First-principles data

* trigonal Sc₂GaN₃ (scandium gallium nitride) (P3̄m1), biaxially strained by -2.25% in the (0001) plane, cell otherwise fixed: GGA-PBE (remark: without LO-TO splitting) highest zone-center phonon frequency 668 cm-1
* monoclinic Cu₂PbO₂ (copper lead oxide) (C2/c): vdW-DF2 volume 18 Å³/atom; vs measured: volume 15.08 Å³/atom (diffraction)
* rutile SnO₂ (P4₂/mnm), biaxially strained by +1.6% in the (001) plane, cell otherwise fixed: HSE06@PBE theoretical band gap 2.4 eV; vs measured: unstrained SnO2 (P42/mnm): band gap 3.5 eV (approximate)
* rhombohedral ordered Sc₀.₈In₀.₂N (R3̄m), biaxial ε∥ = -0.8%, (0001) plane: GGA-PBE lattice constant a 3.205 Å, lattice constant c 39.42 Å, density 5.180 g/cm³, mean distance to the nearest neighbour 2.258 Å, shortest distance from In to its first shell of neighbours 2.319 Å, longest distance from In to its first shell of neighbours 2.319 Å
* orthorhombic Nb₂RuIrO₈ (niobium ruthenium iridium oxide) (Cmmm), uniaxially strained by +1.5% along [010]: GGA-PBE lattice constant a 6.600 Å, lattice constant b 6.773 Å, lattice constant c 6.222 Å, density 7.248 g/cm³, mean distance to the nearest neighbour 2.020 Å, shortest distance from O to its first shell of neighbours 2.005 Å
* Mo2SSe3 (P3m1): HSE06@PBE theoretical smallest direct gap 1.731 eV
* tetragonal Ba₂TiSnO₆ (barium titanium tin oxide) (P4/mmm), biaxial ε∥ = -1.5%, (001) plane: LDA energy relative to the unstrained cell 7.014 meV/atom, mean in-plane stress, positive in tension -5.936 GPa
* Fe₂W Laves phase: GGA-PBEsol (remark: doubtful) net magnetic moment 0.4 μB/atom
* wurtzite GaAs (P63mc), -3% biaxial strain in the (0001) plane: MACE-MPA-0 (machine-learned potential) (remark: without LO-TO splitting) highest zone-center phonon frequency 261 cm-1; vs measured: GaAs (P63mc): highest zone-centre phonon 267 cm⁻¹ (nanostructure, Raman scattering at room temperature)
* Ge2ZrHfO6 (Pmm2): GGA-PBE theoretical band gap 1.4 eV
* Ge3Si3N8 (Pm), +1.5% biaxial strain in the (001) plane: MACE-MPA-0 (machine-learned potential) volume 12 Å³/atom
* SiC (P-6m2): rSCAN density of states within about 0.2 eV of the Fermi level 0.265 states/eV per atom, mean Fermi velocity 11.48 10⁵ m/s